When MgGeS3 (#62) is calculated with GGA-PBEsol, the strong-absorption onset (α = 10 μm⁻¹) is 1.201 eV, the reflectance at 589 nm is 39.62 %, the n(589 nm) is 3.308, the imaginary refractive index (589 nm) is 1.831, the n(193 nm) is 2.080 and the imaginary refractive index (193 nm) is 2.284. When In5N2As2Sb (#160) (+2% [0001] uniaxial strain) is calculated with SOGGA, the average volume per atom is 23.6 Å3/atom. We ran GGA-PBEsol on SrTaNO2 (Pmc21) (+1% uniaxial strain along [010]) and found that its electron band mass is 0.51 m0. When Au3TaTe4 (#111) is calculated with GGA-PBEsol, the formation energy from the elements is -0.01 eV/atom. When W4Ni (#87) is calculated with EAM (force field), the K_0 is 227 GPa. When Mn5Fe2Ni7 (#123) (+3.6% biaxial (001) strain at constant perpendicular cell length) is calculated with HSE, the net magnetization is 2.39 μB per atom. We ran rVV10 on C8H5ClN4 (#2) (remark: doubtful: the cell isn't fully relaxed) and found that its calculated direct band gap is 2.592 eV. We ran HSE06+D3(BJ) on C2N4O4S3 (#15) and found that its lowest ω_opt(Γ) (< 0 if imaginary) is 35.37 1/cm. We ran r²SCAN on Cu5AuSn2 (#38) and found that its density of states within about 0.2 eV of the Fermi energy is 0.248 states/eV per atom. When SiO2 (#182) is calculated with DFT-LDA (remark: doubtful), the hole effective mass (harmonic mean over directions) is 1.607 m0. When Ba3Sc2Cu2O5S2 (#139) (biaxially strained by +0.5% in the (110) plane) is calculated with HSE, the calculated direct band gap is 2.991 eV. In the lab, unstrained Ba3Sc2Cu2O5S2 (I4/mmm) shows a band gap of 3.27 eV (powder, diffuse reflectance). When Pb4CdS4Se (#160) (in the Pb4GeS4Se lattice) is calculated with GGA-PBEsol (remark: doubtful), the electron band mass is 0.14 m0. We ran LAK on TaTiPt2 (P4/mmm) (on the lattice of TaTiRu2) and found that its density of states within about 0.2 eV of the Fermi energy is 1.144 states/eV per atom and its Fermi-surface average of v_F is 4.437 10⁵ m/s. We ran HSE06+D3 on XeF2 (#139) (at 8 GPa) and found that its average volume per atom is 16.6 Å3/atom. When NaSrHfNbO6 (#216) (+3% biaxial (001) strain at constant perpendicular cell length) is calculated with r²SCAN, the ⟨d_NN⟩ is 2.191 Å, the shortest bond length from Sr to its first coordination sphere is 2.894 Å and the distance from Sr to its farthest first-shell neighbor is 2.936 Å. We ran PET-OMAD-S (machine-learned potential) on Pd6SbTe2 (I4mm) and found that its average volume per atom is 18.7 Å3/atom.